DFT results

formula & symmetry & system & measured & method & remark & result \\
\hline
CoSiP$_{2}$ & C2 & - & - & r2SCAN & - & unit-cell parameter a 4.969 Å; lattice parameter b 4.974 Å; c-axis length 5.321 Å; mass per unit volume 3.762 g/cm^3; mean nearest-neighbor separation 2.179 Å; average distance from Co to its 4 nearest neighbors 2.153 Å \\
HgMg$_{3}$Se$_{3}$Te & P3m1 & +2.4% isotropic strain within the (11$\bar{2}$0) plane & - & HSE06 & - & unit-cell parameter a 4.404 Å; c-axis length 14.33 Å; mass per unit volume 4.509 g/cm^3; mean nearest-neighbor separation 2.650 Å; min. Hg–1NN distance 2.692 Å; longest center-to-vertex distance in the Hg coordination polyhedron 2.791 Å \\
CuPtF6 & R-3 & -1% uniaxial strain along [0001] & - & r2SCAN & - & unit-cell parameter a 4.969 Å; c-axis length 13.61 Å; mass per unit volume 6.376 g/cm^3; mean nearest-neighbor separation 1.956 Å; min. Pt–1NN distance 1.952 Å; longest center-to-vertex distance in the Pt coordination polyhedron 1.952 Å \\
half-Heusler LuNiSb & - & - & a = 6.219 Å (diffraction) & r2SCAN & - & unit-cell parameter a 6.224 Å; mass per unit volume 9.790 g/cm^3; mean nearest-neighbor separation 2.695 Å; min. Lu–1NN distance 2.695 Å; longest center-to-vertex distance in the Lu coordination polyhedron 2.695 Å \\
TaMoVCrC2 & P4mm & - & - & r2SCAN & - & unit-cell parameter a 3.102 Å; c-axis length 7.135 Å; mass per unit volume 9.769 g/cm^3; mean nearest-neighbor separation 2.023 Å; min. Ta–1NN distance 2.151 Å; longest center-to-vertex distance in the Ta coordination polyhedron 2.193 Å \\
ordered Zr$_{0.5}$Ti$_{0.5}$Te$_{2}$ & P2/m & - & c = 6.55 Å (X-ray diffraction, on the paper's own axes) & r2SCAN+D3(BJ) & - & unit-cell parameter a 6.604 Å; lattice parameter b 3.887 Å; c-axis length 6.738 Å; mass per unit volume 6.236 g/cm^3; mean nearest-neighbor separation 2.804 Å; conventional unit-cell parameter β 90.01 ° \\
TiNbVBi & I4/mmm & - & - & r2SCAN & - & unit-cell parameter a 4.928 Å; c-axis length 11.97 Å; mass per unit volume 9.154 g/cm^3; mean nearest-neighbor separation 2.794 Å; min. Bi–1NN distance 2.955 Å; longest center-to-vertex distance in the Bi coordination polyhedron 2.993 Å \\
Ba2NiSbO6 & Fm-3m & - & - & r2SCAN & - & unit-cell parameter a 8.022 Å; mass per unit volume 7.092 g/cm^3; mean nearest-neighbor separation 2.166 Å \\
ScAuO$_{2}$ & R$\bar{3}$m & - & - & r2SCAN & - & unit-cell parameter a 3.246 Å; c-axis length 18.29 Å; mass per unit volume 8.180 g/cm^3; mean nearest-neighbor separation 2.066 Å; min. Au–1NN distance 2.046 Å; longest center-to-vertex distance in the Au coordination polyhedron 2.046 Å \\
Co2AlGe2 & P-3m1 & -1% biaxial strain in the (0001) plane & - & r2SCAN & - & unit-cell parameter a 3.982 Å; c-axis length 4.749 Å; mass per unit volume 7.386 g/cm^3; mean nearest-neighbor separation 2.378 Å; min. Ge–1NN distance 2.367 Å; longest center-to-vertex distance in the Ge coordination polyhedron 2.818 Å \\
InZn & Pmmn & - & - & PBEsol & doubtful & unit-cell parameter a 3.356 Å; lattice parameter b 5.263 Å \\
Mg$_{6}$AlSn & Amm2 & - & - & r2SCAN & doubtful: the k-mesh, or the interpolation on it, may be too coarse & unit-cell parameter a 5.080 Å; lattice parameter b 6.393 Å; c-axis length 10.68 Å \\
lithium nitride & Pm$\bar{3}$m & - & Li3N (P6/mmm): density 1.3 g/cm³ & r2SCAN & - & unit-cell parameter a 3.865 Å; mass per unit volume 1.001 g/cm^3; mean nearest-neighbor separation 1.933 Å; min. N–1NN distance 1.933 Å; longest center-to-vertex distance in the N coordination polyhedron 1.933 Å \\
Sr$_{4}$SnTe$_{5}$ & I4/mmm & uniaxial strain ∥ [001]: -0.75% & - & r2SCAN & - & unit-cell parameter a 4.701 Å; c-axis length 33.07 Å; mass per unit volume 5.032 g/cm^3; mean nearest-neighbor separation 3.283 Å; min. Sn–1NN distance 3.238 Å; longest center-to-vertex distance in the Sn coordination polyhedron 3.324 Å \\
antifluorite magnesium germanide & - & - & a = 6.392 Å (fluorite type (C1)), density 3.08 g/cm³ (antifluorite) & r2SCAN & - & unit-cell parameter a 6.356 Å; mass per unit volume 3.136 g/cm^3; mean nearest-neighbor separation 2.752 Å; average distance from Mg to its 4 nearest neighbors 2.752 Å \\
Rb$_{2}$TeCl$_{4}$I$_{2}$ & I4/mmm & pressure: 4.5 GPa & - & r2SCAN & - & unit-cell parameter a 7.161 Å; c-axis length 10.38 Å; mass per unit volume 4.331 g/cm^3; mean nearest-neighbor separation 2.832 Å; average distance from the Rb site to its 12 nearest neighbors 3.614 Å \\
Sr$_{2}$AuSb & Fm$\bar{3}$m & - & - & r2SCAN & - & unit-cell parameter a 7.890 Å; mass per unit volume 6.680 g/cm^3; mean nearest-neighbor separation 3.416 Å \\
Cd8SSe7 & P3m1 & - & - & r2SCAN & - & unit-cell parameter a 4.318 Å; c-axis length 28.16 Å; mass per unit volume 5.421 g/cm^3; mean nearest-neighbor separation 2.633 Å \\
CdHg$_{3}$ZnS$_{5}$ & Imm2 & pressure: 2 GPa & - & r2SCAN & - & unit-cell parameter a 4.042 Å; lattice parameter b 4.042 Å; c-axis length 29.08 Å; mass per unit volume 6.569 g/cm^3; mean nearest-neighbor separation 2.471 Å; average distance from the S site to its 4 nearest neighbors 2.492 Å \\
LaAg3Al2 & P6/mmm & - & a = 5.565, c = 4.521 Å (diffraction) & r2SCAN & - & unit-cell parameter a 5.776 Å; c-axis length 4.212 Å; mass per unit volume 7.049 g/cm^3; mean nearest-neighbor separation 2.794 Å; average distance from Ag to its 8 nearest neighbors 2.787 Å \\
ordered In$_{0.8}$Al$_{0.2}$P & I$\bar{4}$m2 & - & - & r2SCAN & - & unit-cell parameter a 4.110 Å; c-axis length 29.08 Å; mass per unit volume 4.333 g/cm^3; mean nearest-neighbor separation 2.503 Å \\
sodium hexafluoroantimonate(V) & R$\bar{3}$ & - & - & r2SCAN & doubtful & unit-cell parameter a 5.216 Å; c-axis length 14.83 Å \\
GaMoO$_{4}$F & P4/nmm & - & - & HSE06 & - & unit-cell parameter a 6.767 Å; c-axis length 4.020 Å; mass per unit volume 4.486 g/cm^3; mean nearest-neighbor separation 1.802 Å; min. Mo–1NN distance 1.748 Å; longest center-to-vertex distance in the Mo coordination polyhedron 1.748 Å \\
ordered Ge$_{0.25}$Si$_{0.75}$ & Pmm2 & - & - & r2SCAN & - & unit-cell parameter a 3.871 Å; lattice parameter b 6.396 Å; c-axis length 6.698 Å; mass per unit volume 3.142 g/cm^3; mean nearest-neighbor separation 2.363 Å; average distance from Ge to its 4 nearest neighbors 2.407 Å \\
TiNiGe & Pnma & +0.75% isotropic strain within the (001) plane & TiNiGe (Pnma): a = 6.244, b = 3.747, c = 7.147 Å (powder, experimental cell quoted from ICSD 53862, on the paper's own axes); unstrained TiNiGe (NiTiSi type, Pnma): density 7.11 g/cm³ (293 K, X-ray density, X-ray diffraction) & r2SCAN & - & unit-cell parameter a 6.275 Å; lattice parameter b 3.752 Å; c-axis length 7.052 Å; mass per unit volume 7.168 g/cm^3; mean nearest-neighbor separation 2.444 Å; min. Ti–1NN distance 2.617 Å \\
MgHgSn$_{2}$P$_{4}$ & I$\bar{4}$ & uniaxial strain ∥ [001]: -0.8% & - & HSE06 & - & unit-cell parameter a 5.920 Å; c-axis length 11.44 Å; mass per unit volume 4.856 g/cm^3; mean nearest-neighbor separation 2.525 Å; min. Hg–1NN distance 2.572 Å; longest center-to-vertex distance in the Hg coordination polyhedron 2.572 Å \\
Ag2CuPSe4 & I-4 & - & - & r2SCAN & - & unit-cell parameter a 5.938 Å; c-axis length 10.58 Å; mass per unit volume 5.573 g/cm^3; mean nearest-neighbor separation 2.373 Å; average distance from Ag to its 4 nearest neighbors 2.663 Å \\
CdGaAlSSe$_{3}$ & P1 & +2% isotropic strain within the (001) plane & - & HSE06 & - & unit-cell parameter a 5.868 Å; lattice parameter b 5.916 Å; c-axis length 6.650 Å; mass per unit volume 4.376 g/cm^3; mean nearest-neighbor separation 2.379 Å; min. Cd–1NN distance 2.583 Å \\
Pb$_{3}$SnSeTe$_{3}$ & P4/mmm & +1% isotropic strain within the (001) plane & - & r2SCAN & - & unit-cell parameter a 4.579 Å; c-axis length 12.82 Å; mass per unit volume 7.429 g/cm^3; mean nearest-neighbor separation 3.165 Å; min. Te–1NN distance 3.177 Å; longest center-to-vertex distance in the Te coordination polyhedron 3.300 Å \\
CaTlI$_{3}$ & P2$_{1}$/m & - & - & r2SCAN+rVV10 & - & unit-cell parameter a 9.198 Å; lattice parameter b 4.588 Å; c-axis length 9.749 Å; mass per unit volume 5.078 g/cm^3; mean nearest-neighbor separation 3.147 Å; conventional unit-cell parameter β 96.39 ° \\
2H-tin(IV) sulfide & P$\bar{3}$m1 & pressure: 3 GPa & SnS2 (berndtite (beta), P-3m1) at ambient pressure: density 4.46 g/cm³; SnS2 (trigonal, P-3m1) at ambient pressure: a = 3.64, c = 5.87 Å & r2SCAN+D3(BJ) & - & unit-cell parameter a 3.622 Å; c-axis length 5.609 Å; mass per unit volume 4.763 g/cm^3; mean nearest-neighbor separation 2.551 Å; min. Sn–1NN distance 2.551 Å; longest center-to-vertex distance in the Sn coordination polyhedron 2.551 Å \\
KRbLaYTe$_{4}$ & P2/m & -1.6% isotropic strain within the (001) plane & - & HSE06 & - & unit-cell parameter a 7.858 Å; lattice parameter b 4.537 Å; c-axis length 8.888 Å; mass per unit volume 4.731 g/cm^3; mean nearest-neighbor separation 3.247 Å; min. La–1NN distance 3.199 Å \\